cubic LiTaRuGe (F-43m) by DFT (LDA) => volume 13.5 Å³ per atom
Fe4Al3 (I4/mmm) by DFT-r2SCAN => formation energy -0.19 eV per atom
tetragonal TaNi (P4/nmm), (001) plane strained biaxially by +0.75% by DFT-r2SCAN => lattice constant a 3.164 Å, lattice constant c 5.738 Å, density 13.86 g/cm³, mean distance to the nearest neighbour 2.578 Å, shortest distance from Ni to its first shell of neighbours 2.578 Å, longest distance from Ni to its first shell of neighbours 2.621 Å
tetragonal hafnium oxide (P4_2/nmc), (100) plane strained biaxially by +1.2% by DFT-r2SCAN => volume 11.3 Å³ per atom; vs lab value: unstrained HfO2 (P21/c): volume 11.53 Å³/atom (diffraction)
rhombohedral In3Al2P2As3 (R3m), (0001) plane strained biaxially by -1% by B3LYP => volume 25.7 Å³ per atom
tetragonal Cu3GeS4 (I-42m) by DFT-PBEsol => volume 17.6 Å³ per atom; vs lab value: Cu3GeS4 (C2/c): volume 28.57 Å³/atom (296 K, diffraction)
cubic Cd4SnSiO8 (F-43m) by rMS-RPBEl => electron effective mass 0.19 electron masses
tetragonal Ca2Zn2OSe2F2 (I4/mmm) by SevenNet-l3i5 (machine-learned potential) => elastic constant C44 19.23 GPa, Poisson's ratio (Hill average) 0.339, longitudinal speed of sound in a polycrystal 4.622 km/s, transverse speed of sound in a polycrystal 2.279 km/s, elastic Debye temperature 297.7 K